NaInSe2 (R-3m) (uniaxial strain ∥ [1-100]: -1.2%) was studied in HSE06@PBE, where its theoretical smallest direct gap equals 2.046 eV.
Sc2GaN3 (P-3m1) (uniaxial [11-20] strain of -2.4%, laterally clamped) was studied in TASK, where its theoretical smallest direct gap equals 2.638 eV.
Within RPBE+D3, MgZnSe2 (P3m1) (+0.75% uniaxial strain along [11-20]) is found to have a theoretical smallest direct gap of 1.690 eV.
Within PBE0@PBE, Cs2RbBiF6 (Fm-3m) (ε_biax = +1.6% in the (001) plane) is found to have a theoretical smallest direct gap of 7.032 eV.
SnGeSiN4 (Pm) (ε_biax = -1.2% in the (100) plane) was studied in HSE06@PBE, where its theoretical smallest direct gap equals 3.076 eV.
La2Ti2O7 pyrochlore (uniaxial strain ∥ [110]: +1%) was studied in HSE06, where its theoretical smallest direct gap equals 4.279 eV. In the lab, unstrained La2Ti2O7 (P21) shows an optical gap of 4.0 eV.
Mg3Y2As4 (P-43m) was studied in HSE06@PBE, where its theoretical smallest direct gap equals 2.392 eV.
WTeMoO9 (P3m1) (+4.5% [0001]/[1-100] shear strain) was studied in PBE0@PBE, where its theoretical smallest direct gap equals 4.024 eV.
InAlO3 (R3c) (+1% biaxial strain in the (11-20) plane, other dimensions held) was studied in HSE06@PBE, where its theoretical smallest direct gap equals 3.936 eV.
cubic CaZrO3 (Pm-3m) (at 4.5 GPa) was studied in GW (G₀W₀@PBE), where its theoretical smallest direct gap equals 5.470 eV.
Within HSE06@PBE, coesite (SiO2) (ε_biax = +2.25% in the (001) plane) is found to have a theoretical smallest direct gap of 7.607 eV. Experimentally, unstrained SiO2 (P42/mnm) has an optical gap of 8.75 eV (single crystal, 290 K, optical absorption threshold).
Within PBEsol, In2AlN3 (Cmc21) is found to have a theoretical smallest direct gap of 0.948 eV.